Simulation summary

fluorite-type strontium chloride was studied in DFT (PBEsol), where its mean atomic volume equals 27.6 A^3/atom. In the lab, it shows a volume of 28.30 Å³/atom (diffraction). Within DFT (PBEsol), TiTa2C2 (space group Immm) (remark: without LO-TO splitting) is found to have an ω_max(Γ) of 673 cm-1. Within SevenNet-0 (machine-learned potential), AgZn2InS4 (space group I-42m) (remark: without LO-TO splitting) is found to have an ω_max(Γ) of 293 cm-1. Within hybrid DFT (HSE06), Mg2SrO3 (space group Immm) (cell parameters taken from BaMg2O3) is found to have a computed Eg of 4.51 eV. Within rVV10, tetradymite (Bi2Te2S) (space group R-3m) (remark: without LO-TO splitting) is found to have an ω_max(Γ) of 183 cm-1. Within DFT (PBEsol), ZrTi2NbN4 (space group P4/mmm) is found to have an electronic DOS in a window of about ±0.2 eV centered on the Fermi energy of 0.403 states/eV per atom, a Voigt–Reuss–Hill shear modulus of 174.9 GPa, an E_VRH of 437.4 GPa, an elastic stiffness c11 of 518.9 GPa, an elastic stiffness c12 of 253.7 GPa and an elastic stiffness c13 of 113.8 GPa. CuNCO (space group Cmcm) was studied in PBEsol+D3(BJ) (remark: doubtful: it includes the strain energy of another functional's geometry), where its formation enthalpy equals 0.38 eV atom⁻¹. CuAuBa2 (space group Fm-3m) was studied in vdW-DF-cx, where its lowest zone-centre optic mode frequency (negative when imaginary) equals 60.37 cm-1. ScYN2 (space group R3m) was studied in DFT (r2SCAN), where its formation enthalpy equals -2.03 eV atom⁻¹. ordered ScAl0.5Ga0.5 (space group Fm-3m) was studied in DFT (PBEsol), where its lowest zone-centre optic mode frequency (negative when imaginary) equals 184.8 cm-1. Within HSE06+D3, CaN2Cl2 (space group C2/m) (+1.6% biaxial strain parallel to (001)) is found to have a computed smallest direct gap of 7.255 eV, an energy difference ΔE with respect to the unstrained lattice of 1.125 meV/atom and an average in-plane stress (tensile positive) of 0.558 GPa. Within hybrid DFT (HSE06), CuYSeTe (space group R-3m) is found to have a computed Eg of 1.72 eV. SnHgCu2Se3Te (space group Cm) (-0.5% biaxial strain parallel to (010)) was studied in DFT-LDA, where its computed Eg equals 0.00 eV. Within DFT (PBEsol), SnCuSc (space group P6_3mc) (cell parameters taken from ScPtSn) is found to have an electronic DOS in a window of about ±0.2 eV centered on the Fermi energy of 0.247 states/eV per atom, a direction-averaged Drude plasma frequency of 2.158 eV, an in-plane Drude plasma frequency of 2.414 eV, a Drude plasma frequency for light polarized along c of 1.523 eV, a ρ0λ averaged over transport directions of 49.16 10⁻¹⁶ Ω m² and an ab-plane ρ × λ of 40.29 10⁻¹⁶ Ω m². ZnAuMo (space group P4mm) was studied in DFT (PBEsol), where its elastic stiffness c33 equals 216.0 GPa, its elastic stiffness c44 equals 74.96 GPa, its direction-averaged Drude plasma frequency equals 5.657 eV, its in-plane Drude plasma frequency equals 6.107 eV, its Drude plasma frequency for light polarized along c equals 4.629 eV and its ρ0λ averaged over transport directions equals 9.374 10⁻¹⁶ Ω m². Pd4GeSi (space group P4mm) was studied in PET-OMat-S (machine-learned potential), where its bulk modulus equals 153 GPa. Within revTPSS, InCu4Ca (space group F-43m) is found to have an electronic DOS in a window of about ±0.2 eV centered on the Fermi energy of 0.467 states/eV per atom. Within rVV10, Sn2VSe4Te2 (space group C2/m) (remark: not the ground state; without LO-TO splitting) is found to have an ω_max(Γ) of 197 cm-1. CaSn2S3 (space group I4/mmm) was studied in hybrid DFT (HSE06), where its a-axis length equals 4.082 Å, its c-axis lattice parameter equals 17.42 Å, its mass density equals 4.275 g/cm3 and its mean nearest-neighbor separation equals 2.854 Å. 1T-silicon ditelluride (+2.4% biaxial strain parallel to (0001)) was studied in DFT (r2SCAN), where its electronic DOS in a window of about ±0.2 eV centered on the Fermi energy equals 0.458 states/eV per atom and its mean Fermi speed equals 3.845 10⁵ m/s. Within DFT (PBEsol), CuPd5 (space group P4/mmm) is found to have a mass density of 11.74 g/cm3, a mean nearest-neighbor separation of 2.665 Å, an a-axis length of 2.732 Å, a c-axis lattice parameter of 11.28 Å and a ⟨d⟩ from the Cu site to its 12 NNs of 2.642 Å. AgCuY2Se4 (space group Cm) was studied in GW (G₀W₀@r2SCAN), where its computed Eg equals 2.26 eV. Within DFT (r2SCAN), SnZnAl (space group P6_3mc) is found to have a ρλ product along [001] of 13.38 10⁻¹⁶ Ω m². Within DFT (PBEsol), SrHOBr (space group P6_3mc) (cell parameters taken from SrHOCl) is found to have a lowest zone-centre optic mode frequency (negative when imaginary) of 40.77 cm-1, a direction-averaged optical dielectric constant of 3.249, a zero-frequency electronic refractive index (directional average) of 1.803 and a double refraction (ne − no) of -0.013. Within DFT (r2SCAN), NiFeF6 (space group R-3) is found to have a mean atomic volume of 11.5 A^3/atom. Within PET-OMAD-S (machine-learned potential), zinc-blende cadmium sulfide is found to have a mean atomic volume of 24.7 A^3/atom. Measurements on it find a volume of 24.81 Å³/atom (diffraction). ScGaO3 (space group R-3) was studied in GW (G₀W₀@r2SCAN), where its computed smallest direct gap equals 6.876 eV. B2 PdMn (space group Pm-3m) (sheared by +3.6% between the [110] and [001] axes) was studied in DFT (PBEsol) (remark: not the ground state; without LO-TO splitting), where its ω_max(Γ) equals 226 cm-1. Cu2Pb3GeAs6 (space group P1) was studied in hybrid DFT (HSE06), where its mean atomic volume equals 26.0 A^3/atom. Within Stillinger-Weber (force field), ordered Cd0.75Zn0.25S0.75Te0.25 (space group Pm) is found to have a mean atomic volume of 25.7 A^3/atom. Within DFT (r2SCAN), NbHfLaO6 (space group P-31c) (+0.5% biaxial strain parallel to (0001)) is found to have a computed smallest direct gap of 4.278 eV. AlTiH6 (space group R-3) was studied in BEEF-vdW (remark: doubtful: it relaxed to a cell whose proportions differ from the given one's by over 8%), where its mean atomic volume equals 8.9 A^3/atom.